antifluorite Mg$_2$Si | LAK | c$_{33}$: 136 GPa | c$_{44}$: 55.1 GPa | c$_{66}$: 55.1 GPa; vs experiment: C44 = 46.4 GPa
pyrite-type NiS$_2$ (Pa$\bar{3}$) | vdW-DF2 | c$_{33}$: 114 GPa | c$_{44}$: 46.8 GPa | c$_{66}$: 46.8 GPa
Mo (Im-3m) | r2SCAN+D4 | c$_{33}$: 503 GPa | c$_{44}$: 108 GPa | c$_{66}$: 108 GPa; vs experiment: C44 = 109 GPa (single crystal, 293 K)
Ca$_4$LaO(BO$_3$)$_3$ (Cm) | r2SCAN+rVV10 | c$_{33}$: 162 GPa | c$_{44}$: 32.4 GPa | c$_{66}$: 50.3 GPa
HfNiSn half-Heusler | optB86b-vdW | c$_{33}$: 254 GPa | c$_{44}$: 75.7 GPa | c$_{66}$: 75.7 GPa
wurtzite BeO | RPBE | c$_{33}$: 439 GPa | c$_{44}$: 134 GPa | c$_{66}$: 151 GPa; vs experiment: C33 = 494 GPa (bromellite), C44 = 153 GPa (bromellite, 298 K), C66 = 167 GPa (from X-ray data)
Cr2GeC MAX phase (P63/mmc) | vdW-DF-cx | c$_{33}$: 358 GPa | c$_{44}$: 104 GPa | c$_{66}$: 82.1 GPa
L12 Cu$_3$Au | PBE | c$_{33}$: 178 GPa | c$_{44}$: 65.2 GPa | c$_{66}$: 65.2 GPa; vs experiment: C44 = 68 GPa (L1_2, single crystal, 298 K)
KI (Fm-3m) | r2SCAN+rVV10 | c$_{33}$: 36.0 GPa | c$_{44}$: 3.8 GPa | c$_{66}$: 3.8 GPa; vs experiment: C44 = 3.7 GPa (295 K)
A15 V3Ge (Pm-3n) | revTPSS | c$_{33}$: 281 GPa | c$_{44}$: 57.5 GPa | c$_{66}$: 57.5 GPa; vs experiment: C44 = 70.3 GPa (300 K)
α-Fe2O3 (R-3c) | rVV10 | c$_{33}$: 256 GPa | c$_{44}$: 61.9 GPa | c$_{66}$: 72.4 GPa; vs experiment: C33 = 299.2 GPa (single crystal, 298 K, ultrasonic), C44 = 85.3 GPa (hematite, single crystal, natural crystal, slightly imperfect), C66 = 93.5 GPa (hematite, single crystal)
BaMn$_2$P$_2$ (I4/mmm) | r2SCAN+D3 | c$_{33}$: 93.7 GPa | c$_{44}$: 32.2 GPa | c$_{66}$: 44.1 GPa
rock-salt PbTe (Fm-3m) | rev-vdW-DF2 | c$_{33}$: 117 GPa | c$_{44}$: 13.9 GPa | c$_{66}$: 13.9 GPa; vs experiment: C44 = 13.2 GPa (300 K)
ErVO4 (I41/amd) | vdW-DF3-opt2 | c$_{33}$: 319 GPa | c$_{44}$: 47.8 GPa | c$_{66}$: 19.5 GPa; vs experiment: C33 = 313 GPa (Brillouin scattering), C44 = 50.1 GPa (Brillouin scattering), C66 = 17.7 GPa (Brillouin scattering)
Be4B (P4/nmm) | r2SCANh | c$_{33}$: 318 GPa | c$_{44}$: 183 GPa | c$_{66}$: 119 GPa
beta-HfB$_2$O$_5$ | optB86b-vdW | c$_{33}$: 441 GPa | c$_{44}$: 151 GPa | c$_{66}$: 132 GPa
NaMgF3 (Pnma) | LDA | c$_{33}$: 134 GPa | c$_{44}$: 40.6 GPa | c$_{66}$: 48.0 GPa
Nb2AlC MAX phase (P63/mmc) | AM05 | c$_{33}$: 311 GPa | c$_{44}$: 149 GPa | c$_{66}$: 119 GPa
Na$_3$Li(SO$_4$)$_2$·6H$_2$O (R3c) | vdW-DF3-opt2 | c$_{33}$: 58.8 GPa | c$_{44}$: 15.0 GPa | c$_{66}$: 17.9 GPa
chalcopyrite-type ZnGeP$_2$ | vdW-DF2 | c$_{33}$: 98.6 GPa | c$_{44}$: 54.4 GPa | c$_{66}$: 53.0 GPa
LiCaAlF6 (P-31c) | r2SCAN+D4 | c$_{33}$: 114 GPa | c$_{44}$: 55.0 GPa | c$_{66}$: 39.9 GPa
sperrylite (PtAs$_2$) | r2SCAN | c$_{33}$: 332 GPa | c$_{44}$: 80.8 GPa | c$_{66}$: 80.8 GPa
KPb$_2$Cl$_5$ (P2$_1$/c) | PBE+D3 (remark: it relaxed far from the starting structure) | c$_{33}$: 38.4 GPa | c$_{44}$: 12.7 GPa | c$_{66}$: 15.3 GPa
V$_2$AlC MAX phase (P6$_3$/mmc) | vdW-DF2 | c$_{33}$: 290 GPa | c$_{44}$: 132 GPa | c$_{66}$: 112 GPa